Computed values

Formula & Space group & System & Method & Remark & Result & measured \\
\hline
orthorhombic Mg4Ag4Zn7Ga & Immm & middle pair & HISS & - & density of states within about 0.4 eV of the Fermi energy 0.237 states/eV per atom & - \\
monoclinic Fe2Pd8Pt & C2/m & - & MS1 & - & density of states within about 0.4 eV of the Fermi energy 0.824 states/eV per atom; near-EF spin polarization -27.06 %; maximum site-projected spin moment 3.456 μB & - \\
orthorhombic MnSbS2Cl(010) surface & Pnma & 3.8 Å film & sX-LDA & not the ground state & E_vac − E_CBM 4.0 eV & - \\
rhombohedral Mo3S3Br & R-3 & - & r2SCAN meta-GGA & - & density of states within about 0.4 eV of the Fermi energy 0.568 states/eV per atom & - \\
rhombohedral BeZn4S3Te2 & R3m & - & DFT (PBEsol) & - & elastic stiffness constant C13 38.69 GPa; elastic stiffness constant C33 131.0 GPa; elastic stiffness constant C44 26.20 GPa; Voigt-Reuss-Hill Poisson ratio ν_VRH 0.303; polycrystalline P-wave velocity 4.665 km s⁻¹; speed of sound (shear waves, polycrystal) 2.482 km s⁻¹ & - \\
ScMoC2 & P63/mmc & - & DFT-LDA & - & density of states within about 0.2 eV of the Fermi energy 0.642 states/eV per atom & - \\
tetragonal Ti2IrRhCo2Al2 & P-4m2 & iron incorporated on the cobalt sublattice (site 1 of 2), 1 in 8 & DFT (PBEsol) & - & a-axis lattice constant 4.199 Å; c-axis length 5.928 Å; average of the 8 shortest interatomic distances from the doping site 2.558 Å; relative change in volume per atom -0.169 % & - \\
monoclinic AgPb2ClBr4 & C2/m & bismuth incorporated on the lead sublattice, 1 in 6 & r2SCAN meta-GGA & - & a-axis lattice constant 13.62 Å; length of lattice vector b 4.169 Å; c-axis length 9.872 Å; average of the 8 shortest interatomic distances from the doping site 3.346 Å; relative change in volume per atom 7.888 % & - \\
monoclinic CaY3Ni8 & Cm & cobalt incorporated on the nickel sublattice (site 3 of 4), 1 in 24 & HSE06 hybrid DFT & - & density of states within about 0.4 eV of the Fermi energy 0.415 states/eV per atom; near-EF spin polarization -12.65 %; total magnetic moment per cell 6.101 μB; maximum site-projected spin moment 1.923 μB & - \\
monoclinic CaZnAs(010) surface & C2/m & 6.3 Å film & DFT (PBEsol) & - & ionization potential 3.5 eV & - \\
orthorhombic PbSnTe2 & Pmma & neutral tin-on-lead antisite, 32-atom cell & r2SCAN meta-GGA & - & mean outward relaxation of the nearest neighbours around the defect -0.045 Å; displacement d_max of the most displaced host atom 0.057 Å & - \\
triclinic LiCl2 & P-1 & neutral vacancy on the chlorine sublattice (1-fold site), 24-atom cell & mTASK & - & total magnetic moment per cell 1.003 μB; maximum site-projected spin moment 0.528 μB & - \\
Mo2Ru3Co3 & Amm2 & neutral Mo vacancy (site 1 of 2), 32-atom cell, from the pure elements & DFT (PBEsol) & - & formation energy 3.7 eV & - \\
rhombohedral AcZnPO & R-3m & neutral oxygen interstitial, 32-atom cell & HSE06 hybrid DFT & - & computed maximum gap around the Fermi energy 1.678 eV; computed energy separation between the highest filled and lowest empty states 1.678 eV & - \\
tetragonal Cs2TeCl4I2 & I4/mmm & - & HISS+SOC & - & computed direct band gap 2.767 eV & - \\
trigonal HfZr2SnSe8 & P-3m1 & lead incorporated on the tin sublattice, 1 in 4 & r2SCAN+D3(BJ) & - & substitution energy 1.1 eV & - \\
orthorhombic Co4AsSb3 & Pmm2 & phosphorus incorporated on the arsenic sublattice, 1 in 4 & r2SCAN meta-GGA & - & substitution energy -0.2 eV & - \\
monoclinic In3Ga2N5 & Cm & neutral nitrogen interstitial, 30-atom cell & r2SCAN+D3(BJ) & doubtful: the moment doesn't fit the electron count, so bands are partly filled on this k-mesh & total magnetic moment per cell 1.125 μB; maximum site-projected spin moment 0.216 μB & - \\
tetragonal YTiNbIr2 & I-4m2 & - & PET-OMAD-S (machine-learned potential) & without LO-TO splitting & highest-frequency Γ mode without LO–TO splitting 285 cm^-1 & - \\
rhombohedral NbS2 (niobium disulfide) & R-3m & two-dimensional crystal, 2 layers & rev-vdW-DF2 & - & workfunction 5.6 eV & - \\
tetragonal MoP (molybdenum phosphide) & I4_1md & - & PET-MAD-S 1.6 (machine-learned potential) & - & average volume per atom 14 Å³/atom & MoP (P-6m2): volume 14.35 Å³/atom (diffraction) \\
AuCu2Zn & I-4m2 & (100) surface, 3.8 Å film & r2SCAN+rVV10 & - & surface energy γ 1.7 J m⁻² & - \\
CdHgTe2 & P3m1 & Au substituting for Hg (site 2 of 2), 1 in 8 & r2SCAN+D3(BJ) & - & substitution energy 0.7 eV & - \\
tetragonal Sc7MoN8 & P4/mmm & far pair & HSE06 hybrid DFT & - & density of states within about 0.4 eV of the Fermi energy 0.152 states/eV per atom & - \\